First-principles data

Within MACE-MPA-0 (machine-learned potential), AlAs$_2$LaO$_6$ (R$\bar{3}$) is found to have a frequency of the lowest Γ-point optical mode (negative values denote imaginary frequencies) of -66.86 cm^-1.
Within r2SCAN meta-GGA, rock-salt scandium phosphide is found to have a D(E) averaged from about 0.2 eV below to about 0.2 eV above E$_F$ of 0.103 states/eV per atom and a total energy with respect to the NiAs structure type of -114.2 meV/atom.
Pb$_3$SSn$_3$Te$_5$ (Cm) was studied in HSE06 hybrid DFT, where its cell length a equals 23.67 Å, its lattice parameter b equals 4.491 Å, its c-axis lattice parameter equals 7.777 Å, its theoretical density equals 6.984 g cm⁻³, its mean distance to the closest neighbouring atom equals 2.984 Å and its interaxial angle β in the conventional cell equals 108.6 degrees.
Within mBEEF, GaSe$_5$SrTa (C2/c) is found to have a ΔE$_f$ of -0.9 eV per atom.
Ca$_4$O$_8$SnW (P4/mmm) was studied in r2SCAN meta-GGA, where its theoretical density equals 5.225 g cm⁻³, its mean distance to the closest neighbouring atom equals 2.062 Å, its cell length a equals 3.930 Å, its c-axis lattice parameter equals 12.15 Å and its Ca-site bond distance averaged over the first neighbor shell equals 2.200 Å.
Li$_2$S$_4$ScY (P2/m) was studied in r2SCAN meta-GGA, where its Debye temperature from elastic wave velocities equals 428.3 K.
FeRhZr$_2$ (P4/mmm) was studied in r2SCAN meta-GGA, where its ΔE$_f$ equals -0.5 eV per atom.
Ag2MgCl2I2 (I4/mmm) (at 1.5 GPa) was studied in DD-r2SCANH, where its calculated E$_g$ equals 3.3 eV.
Au$_5$Cu$_3$ (I4mm) was studied in HSE06 hybrid DFT, where its bulk modulus K equals 140 GPa.
Ba$_3$FeO$_9$Sn$_2$ (P$\bar{3}$m1) (at a pressure of 10 GPa) was studied in r2SCAN meta-GGA, where its D(E) averaged from about 0.4 eV below to about 0.4 eV above E$_F$ equals 0.094 states/eV per atom, its spin polarization near the Fermi level equals 98.98 % and its largest local spin magnetic moment μ$_{spin}$ equals 3.450 Bohr magnetons.
rhombohedral BiFeO3 (R3c) (+3.6% shear strain between [1-100] and [11-20]) was studied in r2SCAN+rVV10, where its magnetic moment equals 0.0 μ_B/atom. As measured, BiFeO3 (perovskite) has a saturation moment per atom of 0.01 μB (in a saturating field, 5 K, weak ferromagnetism of canted antiferromagnet, epitaxial film, SQUID magnetometry).
Hg$_2$U (P6/mmm) was studied in DFT-LDA (remark: without LO-TO splitting), where its maximum zone-center phonon frequency (no LO-TO splitting) equals 124 cm^-1.
Within PET-OMat-S (machine-learned potential), Mo$_3$S$_2$Se$_4$Te$_2$Ti (P3m1) (remark: doubtful: it includes the strain energy of another functional's geometry) is found to have a ΔE$_f$ of -0.6 eV per atom.
sulfur (P$\bar{1}$) (at a pressure of 1.5 GPa) was studied in r2SCAN+D3(BJ), where its atomic volume equals 24 Å3/atom. In experiments on S (Fddd) at ambient pressure, the volume is 26.15 Å³/atom (293 K, diffraction).
Within DFT (PBEsol), PdPtSe$_4$ (Pca2$_1$) is found to have a ΔE$_f$ of -0.3 eV per atom.
CoIr$_4$Mo$_3$ (Cmm2) was studied in MACE-MPA-0 (machine-learned potential), where its atomic volume equals 14 Å3/atom.
Within r2SCAN meta-GGA, NiSeO (P213) is found to have a D(E) averaged from about 0.4 eV below to about 0.4 eV above E$_F$ of 0.644 states/eV per atom.
Hf$_3$Se$_7$SnTe (P3m1) (under biaxial strain of +0.8% in the (0001) plane) was studied in HSE06 hybrid DFT, where its calculated E$_g$ equals 0.0 eV.
GaRh$_2$Zr (Fm$\bar{3}$m) was studied in HSE06 hybrid DFT, where its calculated E$_g$ equals 0.0 eV.
Al$_2$CuNiRu$_2$ (P4mm) (at a pressure of 20 GPa) was studied in LDA (VWN), where its D(E) averaged from about 0.4 eV below to about 0.4 eV above E$_F$ equals 0.781 states/eV per atom.
Within DFT (PBEsol), Fe2Pd6Au (Fmmm) (spins alternating (100) planes) is found to have a D(E) averaged from about 0.4 eV below to about 0.4 eV above E$_F$ of 1.048 states/eV per atom, a largest local spin magnetic moment μ$_{spin}$ of 3.201 Bohr magnetons and a relative energy vs. the run started from ferromagnetic order of 98.28 meV per Fe atom.
Mn13Fe3 (Amm2) (+2.4% biaxial strain in the (100) plane) was studied in MEAM (force field), where its atomic volume equals 12 Å3/atom.
AsBi$_2$Li$_4$PSr$_4$ (P$\bar{6}$m2) was studied in HSE06 hybrid DFT, where its calculated smallest direct gap equals 1.480 eV.
Within DFT (PBEsol), epsilon-dititanium nitride (P4$_2$/mnm) (+3% [110]/[001] shear strain) is found to have a D(E) averaged from about 0.2 eV below to about 0.2 eV above E$_F$ of 0.479 states/eV per atom, a ΔE vs. the undeformed cell of 5.061 meV/atom and a stress in shear of 4.472 GPa.